| Formula | Symmetry | Case | Functional | Remark | Result | lab value |
|---|---|---|---|---|---|---|
| MgZnSn2P4O16 | No. 12 | +3% biaxial strain in the (001) plane | r2SCAN | - | CBM effective mass 0.49 m_e | - |
| WMn2AlB4 | Pmmm | - | BLYP | - | total magnetic moment per atom 0.30 μB/atom | - |
| TlCu2BiCl6 | No. 148 | - | DD-r2SCANH | - | calculated smallest direct gap 4.074 eV | - |
| Ge2SnTiO6 | No. 225 | - | MACE-MPA-0 (machine-learned potential) | - | mean atomic volume 12.5 Å3/atom | - |
| MnFe3B4 | No. 12 | - | HSE06 | doubtful: it includes the strain energy of another functional's geometry | formation energy -0.14 eV per atom | - |
| Fe6PtNi2 | No. 164 | - | MN15-L | - | total magnetic moment per atom 2.17 μB/atom | - |
| Hf5C4O | No. 71 | - | HISS | - | mean density of states in a window of roughly ±0.2 eV centred on E_F 0.133 states/eV per atom | - |
| Y4InGaN2 | No. 187 | - | PBEsol | - | C33 166.8 GPa; C44 51.31 GPa; Poisson's ratio (Voigt–Reuss–Hill average) 0.262; polycrystalline P-wave velocity 5.249 km s⁻¹; transverse elastic wave velocity in the polycrystal 2.983 km s⁻¹; Debye temperature from elastic constants 364.1 K | - |
| tin monoselenide (SnSe) | No. 87 | at 3 GPa | HSE06 | - | mean atomic volume 29.6 Å3/atom | SnSe (Fm-3m) at ambient pressure: volume = 27.27 Å³/atom (diffraction) |
| UIrPb2 | No. 71 | - | MS1 | - | total magnetic moment per atom 0.49 μB/atom | - |
| Bi2RuAlO6 | No. 148 | +1.5% biaxial strain in the (0001) plane, other dimensions held | r2SCAN | - | calculated band gap 0.00 eV | - |
| Zr2CrMnCo2 | Cmcm | - | WC | doubtful | mean density of states in a window of roughly ±0.4 eV centred on E_F 1.159 states/eV per atom; spin polarisation of the electronic states near the Fermi level -6.98 %; largest on-site spin moment 1.631 Bohr magnetons | - |
| tin tetrafluoride (SnF4) | No. 15 | at 1 GPa | HSE06+D3 | - | calculated smallest direct gap 5.503 eV | - |
| VPd5Te | P4/mmm | -1.5% uniaxial strain along [001] | PBEsol | - | length of lattice vector a 3.904 Å; unit cell dimension c 7.509 Å; theoretical density 10.31 g/cm³; nearest-neighbor distance averaged over all atoms 2.707 Å; distance from vanadium to the closest atom in its first coordination shell 2.712 Å; maximum first-shell bond length around vanadium 2.760 Å | - |
| Sc2CI2 | P-3m1 | -1% biaxial strain in the (0001) plane | M06-SX | - | calculated band gap 0.75 eV | - |
| Sn3Ge3Cl16 | No. 1 | +4.5% uniaxial strain along [100] | HSE06 | - | calculated smallest direct gap 2.382 eV; hole effective mass (harmonic mean over directions) 1.052 m_e | - |
| ScAg5As | No. 123 | - | SCAN+rVV10 | - | mean atomic volume 18.8 Å3/atom | - |
| B3 magnesium telluride | - | - | LDA | - | incompressibility 39 GPa | - |
| YCu4Al2 | No. 139 | -2.4% biaxial strain in the (001) plane | PBEsol | - | mean density of states in a window of roughly ±0.2 eV centred on E_F 0.375 states/eV per atom; total energy per atom referenced to zero strain 16.32 meV per atom; ⟨σ_∥⟩ (tension positive) -7.723 GPa | - |
| Ta2Cr2AlC3 | No. 194 | - | r2SCAN | - | total magnetic moment per atom 0.37 μB/atom | - |
| C4Br4S3 | No. 2 | - | r2SCAN+D3(BJ) | - | CBM effective mass 1.50 m_e | - |
| Fe2CoMn3 | No. 10 | at 4 GPa | PBEsol | - | length of lattice vector a 4.212 Å; lattice parameter b 2.412 Å; unit cell dimension c 5.933 Å; theoretical density 9.243 g/cm³; nearest-neighbor distance averaged over all atoms 2.404 Å; distance from manganese to the closest atom in its first coordination shell 2.404 Å | - |
| ZrW3CrN5 | No. 160 | - | r2SCAN | - | spin polarisation of the electronic states near the Fermi level 12.61 %; largest on-site spin moment 2.832 Bohr magnetons | - |
| Pd4Ag2ZnGa | No. 123 | on the lattice of Pd4Ag2ZnHg | rMS-RPBEl | - | mean density of states in a window of roughly ±0.2 eV centred on E_F 0.289 states/eV per atom | - |
| C8H18N2Se4 | C2/m | - | rVV10 | - | mean atomic volume 11.7 Å3/atom | - |
| PuNi3 | No. 221 | - | r2SCAN+SOC | - | maximum magnitude of the site-projected orbital moment 2.109 Bohr magnetons | - |
| Fe3As | Pm-3n | - | SevenNet-0 (machine-learned potential) | - | mean atomic volume 12.3 Å3/atom | - |
| CoPt7 | No. 225 | - | HISS | doubtful; without LO-TO splitting | top zone-centre optical mode 210 1/cm | - |
| Ge3Si3C4 | No. 44 | +1.5% shear strain between [010] and [100] | PBEsol | - | optical reflectivity at a wavelength of 589 nm 18.99 %; refractive index n (λ = 589 nm) 2.405; optical extinction coefficient at a wavelength of 589 nm 0.530; refractive index n (λ = 193 nm) 2.393; optical extinction coefficient at a wavelength of 193 nm 2.802 | - |
| zinc orthotitanate (Zn2TiO4) | No. 95 | +1.5% biaxial strain in the (001) plane, other dimensions held | PBEsol | doubtful | hole effective mass (harmonic mean over directions) 2.061 m_e | - |
| PdCu5 | No. 189 | - | PET-MAD-S 1.6 (machine-learned potential) | - | modulus of rigidity (Hill average) 51.77 GPa; polycrystalline Young's modulus (Hill) 137.5 GPa; C11 207.7 GPa; C12 112.1 GPa; C13 80.80 GPa; C33 236.6 GPa | - |
| C20H17N3O3 | No. 1 | at 1.5 GPa | SCAN+rVV10 | - | mean atomic volume 8.5 Å3/atom | C20H17N3O3 (P1) at ambient pressure: volume = 10.45 Å³/atom (293 K, diffraction) |